Simulation summary

formula; space group; system; theory; result; expt.
hexagonal W2Si3As3Se4; P-6; -; r2SCAN+D4; formation energy -0.3 eV/atom; -
trigonal lithium calcium silicide Li3CaSi8; P-3m1; -; r2SCAN; net magnetic moment 0.0 μB/atom; -
HfMnFe2Co4; I4/mmm; -; r2SCAN; formation energy -0.3 eV/atom; -
MgB12C2; C2/c; temperature: 300; Boltzmann equation in PET-MAD, on a structure that the potential relaxed and DFT didn't; "share of the lattice thermal conductivity that is tunnelling between modes at 300 K by the Boltzmann equation in a learned potential 2.05 %; share of the heat-carrying phonons' scattering that is by four-phonon collisions at 300 K by the Boltzmann equation in a learned potential 2.0 %; free path beyond which half of the heat is carried at 300 K by the Boltzmann equation in a learned potential 128.1 nm; lattice thermal conductivity along a at 300 K by the Boltzmann equation in a learned potential 41.65 W/(m K); lattice thermal conductivity along b at 300 K by the Boltzmann equation in a learned potential 33.75 W/(m K); lattice thermal conductivity along c at 300 K by the Boltzmann equation in a learned potential 40.35 W/(m K)"; -
triclinic Ag3NOF10; P1; -; r2SCAN+rVV10; volume 13 Å³/atom; -
1T-GeTe2; P-3m1; (0001) facet; r2SCAN+D4; work function 5.1 eV; -
Rh5Si3; Pbam; -; r2SCAN; net magnetic moment 0.0 μB/atom; -
MgTiTeO6; P42nm; -; r2SCAN+U; "mean linear thermal expansion at 300 K in the full quasi-harmonic approximation by r2SCAN+U 5.5 10⁻⁶/K; share of the positive part of the expansion at 300 K that modes with a negative Grüneisen parameter cancel, by r2SCAN+U 2 %; ratio of the lattice thermal conductivity to the linear expansion at 300 K in r2SCAN+U 2.65 MW/m"; -
trigonal LaOSe; P-3m1; -; r2SCAN+rVV10; "density 5.72 g/cm³; cohesive energy 5.89 eV/atom"; -
2Ha-TaSe2; -; -; r2SCAN; volume 23 Å³/atom; volume 21.58 Å³/atom (diffraction)
CaFe3Ti4O12; R3; -; r2SCAN+U; bulk modulus 208 GPa; -
rhombohedral thallium magnesium selenide Tl2MgSe2; R-3m; -; HSE06; "calculated least direct gap 1.51 eV; calculated band gap with spin-orbit coupling 0.52 eV"; -
NiZnGe; F-43m; -; r2SCAN; "shear modulus 37 GPa; Young's modulus 101 GPa"; -
monoclinic Li6C3Cl2; P21/c; -; HSE06; "calculated least direct gap 3.14 eV; density 1.61 g/cm³; energy above competing phases 52 meV/atom"; -
triclinic NaZn2(HPO4)(PO4); P-1; -; G0W0 from r2SCAN; calculated least direct gap by G0W0, before the exciton 7.79 eV; -
monoclinic Al10Si2O19; Pm; -; r2SCAN, Reuss's bound at 300 K; Reuss bulk modulus at 300 K by r2SCAN 111.4 GPa; Al5SiO9.5 (alloy, mullite, Pbam): bulk modulus 169.4 GPa (single crystal, 298 K, derived from single-crystal elastic constants, Brillouin spectroscopy)